Computed values

[DFT-r2SCAN] Ca3 O12 Sc2 Si3 (Ia-3d): high-frequency dielectric constant ε∞ (r2SCAN) = 3.33
[DFT-r2SCAN] Ba1 I1 P1 Sr1 (R-3m): high-frequency dielectric constant ε∞ (r2SCAN) = 5.17
[DFT-r2SCAN] Ag3Au5S4 (silver gold sulfide) (P-1): high-frequency dielectric constant ε∞ (r2SCAN) = 8.14
[DFT-r2SCAN] CuPt-ordered GaAlAs2 (R3m): high-frequency dielectric constant ε∞ (r2SCAN) = 9.78
[DFT-r2SCAN] cubic Pb2CdWO6: high-frequency dielectric constant ε∞ (r2SCAN) = 6.19
[DFT-r2SCAN] B2 KF: high-frequency dielectric constant ε∞ (r2SCAN) = 2.11; vs lab value: KF (Fm-3m): electronic permittivity = 1.85
[DFT-r2SCAN] CaSnN2 (R-3m): high-frequency dielectric constant ε∞ (r2SCAN) = 6.68
[DFT-r2SCAN] BiHfTaO6 (bismuth hafnium tantalum oxide) (Pna21): high-frequency dielectric constant ε∞ (r2SCAN) = 5.25